Calculated properties

PtPd5Ag4(110) surface (P4/mmm), 7.9 Å thick film
functional: r2SCAN
average nearest-neighbour interatomic distance: 2.756 Å
film thickness measured between the outermost atomic centers: 6.097 Å
shortest interatomic distance: 2.689 Å

Mg2YAu (Cmcm)
functional: r2SCAN+SOC
calculated electronic band gap: 0.00 eV

rock-salt LuSe (Fm-3m)
functional: r2SCAN
volume per atom: 22.0 Å³/atom
experimental value: volume 21.67 Å³/atom (diffraction)

Cs2Y2S3Te(11-20) surface (P3m1), 8.3 Å thick film
functional: r2SCAN
γ_surf: 0.45 J/m2

Cs2TiBr5I (I4mm), neutral titanium monovacancy (V_Ti), 36 atoms per supercell
functional: r2SCAN
average outward breathing displacement of the defect's nearest neighbours: -0.175 Å
displacement d_max of the most displaced host atom: 2.284 Å

Rb2SiH5F (I4mm)
functional: revTPSS
m_h* (harmonic average over directions): 1.815 mₑ

MgZrPtAg (F-43m)
functional: r2SCAN+SOC
remark: doubtful: it includes the strain energy of another functional's geometry
ΔH_f: -0.60 eV per atom

ordered Si0.5Sn0.5 (Fmmm)
functional: HSE06
remark: doubtful: it includes the strain energy of another functional's geometry
ΔH_f: 0.25 eV per atom

Ca2Ir2GaAl (C2/c), silver-on-iridium substitution (Ag_Ir), substitution level 1/8
functional: PBEsol
remark: doubtful
substitution energy E_sub: 0.76 eV

Fe4Co3Ni9 (P-4m2), palladium-on-nickel substitution (Pd_Ni) (site 3 of 5), doped with 11.1% palladium
functional: optB86b-vdW
N(E) within ~0.4 eV of E_F: 0.864 states/eV per atom
electron spin polarization in an energy window around E_F: -51.57 %
total magnetization of the cell: 21.16 μ_B
largest single-site spin moment (m_max): 2.896 μ_B

LuCuCoP2 (I-4m2)
functional: LDA
remark: doubtful: it includes the strain energy of another functional's geometry
ΔH_f: -0.88 eV per atom

Ta2W2S7Te (P1), neutral tantalum monovacancy (V_Ta) (6-fold site), 24 atoms per supercell
functional: r2SCAN+D3(BJ)
average outward breathing displacement of the defect's nearest neighbours: 0.038 Å
displacement d_max of the most displaced host atom: 0.395 Å

MnCo2Ga3(110) surface (P4/mmm), 7.8 Å thick film
functional: PBEsol
γ_surf: 1.79 J/m2

Sr3Pt (R-3c)
functional: r2SCAN
lattice parameter a: 7.446 Å
length of lattice vector c: 21.43 Å
mass per unit volume: 4.433 g/cm^3
average nearest-neighbour interatomic distance: 3.018 Å
average distance from Pt to its 6 nearest neighbors: 3.018 Å

MnCoPd3Ni3 (P4mm), Ti substituting for Mn, 1 in 4
functional: r2SCAN
substitution energy E_sub: -0.76 eV

InCuGa2O4 (C2/m), neutral Cu vacancy, 32-atom cell, from the pure elements
functional: HSE06
remark: doubtful: it includes the strain energy of another functional's geometry
formation energy: 0.43 eV

TaMo2Si6(100) surface (C2/m), 11.8 Å thick film
functional: r2SCAN
vacuum work function: 4.90 eV

zinc germanium dinitride (R3m), neutral nitrogen monovacancy (V_N) (next to 3 Ge and 1 Zn), supercell size: 28 atoms, reference: pure elements
functional: LAK
remark: doubtful: it includes the strain energy of another functional's geometry
formation energy: 2.98 eV

ZrTa3C4 (R-3m)
functional: mBEEF
N(E) within ~0.4 eV of E_F: 0.287 states/eV per atom

zinc-blende beryllium sulphide, germanium-on-sulfur substitution (Ge_S), substitution level 1/27
functional: PBEsol
substitution energy E_sub: 5.57 eV

HfCu2Si2(100) surface (I4/mmm), 5.5 Å thick film
functional: r2SCAN+SOC
γ_surf: 1.84 J/m2

NiSbTe (P2_13)
functional: PBEsol
VRH Poisson's ratio: 0.271
isotropic aggregate V_P: 4.465 km/s
S-wave velocity of the polycrystalline material: 2.503 km/s
Debye characteristic temperature from elastic data: 303.1 K

Pt2AuCu5 (I4/mmm)
functional: EAM (force field)
elastic constant C44: 66.22 GPa
VRH Poisson's ratio: 0.379
isotropic aggregate V_P: 3.647 km/s
S-wave velocity of the polycrystalline material: 1.612 km/s
Debye characteristic temperature from elastic data: 232.0 K

Sb6S2Te7 (P-1), neutral sulfur self-interstitial (S_i), supercell size: 30 atoms, reference: pure elements
functional: r2SCAN+D3(BJ)
remark: doubtful: it includes the strain energy of another functional's geometry
formation energy: 0.34 eV